formula, space group, case, measured, theory, remark, result
Na2Sr3Pd, Cmmm, -, -, r²SCAN, -, magnetic moment 0.00 μB/atom
CaHgO2, R-3m, -, -, QSGW, -, computed electronic band gap 5.81 eV
YGeO, P4/nmm, -, -, r²SCAN, -, ρ_calc 5.36 g cm⁻³; decomposition energy (negative if stable) 95 meV/atom; crystal binding energy relative to isolated atoms 5.90 eV atom⁻¹; D(E_F) 0.24 per eV per atom
MgZn3Te4, I-42m, -, -, "a model fitted to full electron-phonon transport (PBEsol, on bands fitted to HSE06's, with spin-orbit coupling)", -, "highest direction-averaged electron power factor (PF), modelled by a fit to full matrix elements 7.1 μW/(cm K²)"
Zr2BeAs, P21/m, -, -, r²SCAN, -, shear modulus G 95 GPa; Young's modulus E 233 GPa
La2S3, Pnma, -, La2S3 (phase not stated): band gap = 2.91 eV, HSE06, -, computed electronic band gap 1.76 eV
MnSnF6, R-3, -, -, Boltzmann equation in r²SCAN, without scattering by spins, "highest-to-lowest directional ratio of lattice thermal conductivity κ_l at 300 K obtained by solving the BTE with r2SCAN force constants 1.38; smallest eigenvalue of the κ_L tensor at 300 K (r2SCAN-BTE) 3.17 W/(m K); directionally averaged lattice contribution to the thermal conductivity at 300 K (DFT, r2SCAN) 3.57 W/(m K)"
Ce3GeTe2, C2/m, -, -, r²SCAN, the magnetic order is undecided, magnetic moment 0.19 μB/atom
Ag2ZnBr2Cl2, Pmn21, -, -, r²SCAN+rVV10, -, atomic volume 25.9 Å^3/atom
beta-gallium oxyhydroxide, -, -, -, r²SCAN+rVV10, -, incompressibility 163 GPa
Sr3Sc4O9, R3, -, -, HSE06, -, computed smallest valence-to-conduction band separation at the same k-point 5.40 eV
CuAu-I GaAlAs2, -, -, "Al0.5Ga0.5As (alloy, F-43m): thermal conductivity = 11 W/(m K) (alloy)", HSE06, -, "HSE06 lattice thermal conductivity in the a direction at 300 K from the phonon BTE 44.85 W/(m K); lattice contribution to the thermal conductivity along b at 300 K (Boltzmann transport, HSE06 hybrid functional) 44.85 W/(m K); lattice thermal conductivity along the c axis at 300 K (BTE, HSE06) 39.22 W/(m K); phonon mean free path at 50% cumulative lattice thermal conductivity at 300 K (BTE, HSE06) 261.9 nm; average isotopically pure lattice thermal conductivity at 300 K (BTE, HSE06) 43.75 W/(m K); Γ_4ph/Γ_total of heat-carrying modes (300 K, BTE, HSE06) 9.9 %"
LiLa2IrO6, P21/c, -, -, r²SCAN, -, shear modulus G 51 GPa; Young's modulus E 133 GPa
MgHgS2, P-4m2, -, -, r²SCAN, -, formation energy from the elements -0.92 eV atom⁻¹
CuMgGaTe3, C2221, -, -, r²SCAN+rVV10, -, incompressibility 50 GPa
Cu6CrO8Cl, Fm-3m, -, -, Boltzmann equation in r²SCAN+U, -, "mean phonon Γ/ω (r2SCAN+U, 300 K) 1.9 %"
Li3Ni2Al3, P-62m, (10-10) surface, -, r²SCAN, -, work function 3.31 eV
Y3SiO, Pnma, -, -, r²SCAN, -, incompressibility 88 GPa
MgFeSiO4, Pnma, -, -, r²SCAN+U, -, maximum on-site magnetic moment 3.46 Bohr magnetons; magnetization 0.00 T; energy gain of the FM state over the most stable alternative spin configuration -13 meV per magnetic atom
manganese gallium selenide, I-42m, -, -, r²SCAN, -, formation energy from the elements -0.78 eV atom⁻¹
P2Se5, P21/c, (130) surface, -, r²SCAN+rVV10, -, surface energy γ 0.19 J m⁻²
orthorhombic MgSiN2, Pna21, -, "shear modulus = 113 GPa (powder), Young's modulus = 281 GPa (powder)", PBEsol, -, shear modulus G 104 GPa; Young's modulus E 260 GPa
Ti2NbC, C2/m, -, -, r²SCAN with the coupling to phonons, -, "r2SCAN electronic specific heat coefficient γ, including any spin-orbit correction 12.40 mJ/(mol K²)"
Nd3AgSiS7, P63, -, -, an optimally tuned hybrid (PBE-based), 4f levels left out, computed optimally tuned hybrid-functional separation between the lowest direct gap and the fundamental gap 0.18 eV; tuned short-range Fock exchange fraction α 29.6 %; Wannier function spread (tuning orbital) 2.50 Å²